Simulation summary

SnPt3S4Se4 (space group Cm) by PET-OMat-S+D3(BJ) (machine-learned potential) -> volume 20 Å³ per atom
BaCo2Ga5 (space group Immm) by PET-OMat-S (machine-learned potential) -> volume 19 Å³ per atom
Zr3C2N (space group P-3m1) by DFT (r2SCAN) -> volume 13 Å³ per atom
HfRuNiSi2 (space group I-4m2) by DFT (r2SCAN) -> volume 14 Å³ per atom
Ga3AlSb2As2 (space group Amm2) by MACE-MPA-0 (machine-learned potential) -> volume 27 Å³ per atom
Al6As5N (space group P31m) by PET-OMAD-S (machine-learned potential) -> volume 20 Å³ per atom
Ta3In (space group P4/mmm) by HISS -> volume 19 Å³ per atom
BaSn3 (space group P63/mmc) by PET-OMAD-S (machine-learned potential) -> volume 31 Å³ per atom [lab value: volume = 30.93 Å³/atom (120 K, diffraction)]
ordered MoSe0.5S1.5 (space group Pm) by r²SCAN+D3(BJ) -> volume 18 Å³ per atom
Ti3TaCo4Si4 (space group Pmm2) by DFT-PBEsol -> volume 13 Å³ per atom
La4Pd4Zn3Sn (space group Pm) by DFT (r2SCAN) -> volume 22 Å³ per atom
Cd4HgSeTe4 (space group Imm2) by hybrid DFT (HSE06) -> volume 34 Å³ per atom